{"compound": "tin(IV) sulfide", "space_group": "I-42d", "system": "Bi_{Sn} center, 1 in 10", "method": "DFT-HSE06", "theoretical largest Eg near the Fermi energy [eV]": 1.370, "theoretical gap between the highest occupied and lowest unoccupied levels [eV]": 0.987, "M_tot per cell [Bohr magnetons]": 1, "largest atomic spin magnetic moment [Bohr magnetons]": 0.152, "experiment": "undoped SnS2 (P-3m1): band gap 2.34 eV (indirect absorption edge at 5-300 K)"}
{"compound": "(100)-oriented Ag2CuSbTe4 surface", "space_group": "I-42m", "system": "9.3 Å film", "method": "DFT-r2SCAN", "electronic density of states near the Fermi level (within about 0.2 eV) [states/eV per atom]": 0.572}
{"compound": "WMo", "system": "(100) film, about 8 Å thick", "method": "TASK", "theoretical VBM–CBM gap [eV]": 0.00}
{"compound": "Rb2MnF5", "space_group": "P4/mmm", "system": "Pb_{Mn} center, 1 in 4", "method": "DFT-PBEsol", "substitution energy [eV]": 2.07}